DFT results

compound	symmetry	case	functional	remark	result	experiment
cubic MgCuAl₄O₈	F4̄3m	-	MACE-MPA-0 (machine-learned potential)	-	formation energy -2.78 eV/atom	-
orthorhombic ordered TaW₀.₅Mo₀.₅Se₄	Pmm2	+1.2% biaxial strain in the (010) plane	PBE+D3(BJ)	-	volume 20.9 Å³/atom	-
trigonal SbBN₂	P3m1	-	DFT (PBEsol)	-	density 6.286 g/cm³; mean distance to the nearest neighbour 1.735 Å; lattice constant a 2.886 Å; lattice constant c 5.880 Å; mean distance from the Sb site to its 4 nearest neighbours 2.255 Å	-
InTe	-	free-standing 2D crystal, on the lattice of InSe	DFT (PBEsol)	-	mean distance to the nearest neighbour 2.765 Å; height between the outermost atoms 5.847 Å; mean distance from the Te site to its 3 nearest neighbours 2.779 Å	-
WSSe	P-6m2	at 1.5 GPa	r2SCAN+rVV10+SOC	-	volume 18.8 Å³/atom	-
orthorhombic LiAgH₂O₂	Pma2	-	r2SCAN+D3(BJ)	doubtful	hole mass (harmonic mean over directions) 1.436 m_e	-
orthorhombic KBiHf₂O₆	Pmm2	at 7.5 GPa	DFT (PBEsol)	-	volume 13.3 Å³/atom	-
trigonal Ga₂AlN₃	P3m1	-1.6% biaxial strain in the (10-10) plane	DFT (PBEsol)	-	volume 10.8 Å³/atom	-
fluorite CdF₂	-	-	r2SCAN meta-GGA	-	theoretical smallest direct gap 4.233 eV	smallest direct gap = 8.7 eV
rhombohedral Ga₂LuAlO₆	R3	-	DFT (PBEsol)	-	electron effective mass 0.31 m_e	-
monoclinic B₃Al₅N₈	Pm	-	DFT (PBEsol)	-	volume 8.7 Å³/atom	-
trigonal ScYAl₂O₆	P3̄m1	-	SevenNet-0 (machine-learned potential)	-	volume 11.3 Å³/atom	-
tetragonal ZrO₂	-	-1.2% biaxial strain in the (001) plane	DFT (PBEsol)	-	strain normal to the (001) plane 0.550 %	-
monoclinic ordered Hf₀.₅Ti₀.₅Ge₀.₅Si₁.₅	C2	-1.6% biaxial strain in the (010) plane	DFT (PBE)	-	longest distance from Ge to its first shell of neighbours 3.332 Å; strain normal to the (010) plane 0.445 %	-
zincblende MgSe	-	-	DFT (PBEsol)	-	density 3.278 g/cm³; mean distance to the nearest neighbour 2.571 Å; lattice constant a 5.937 Å; mean distance from the Mg site to its 4 nearest neighbours 2.571 Å	MgSe (cubic): density = 4.2 g/cm³
monoclinic CoPd₃GeSi₃	Pm	at 8 GPa	DFT (PBE)	-	longest distance from Co to its first shell of neighbours 2.436 Å; change in volume -4.565 %	-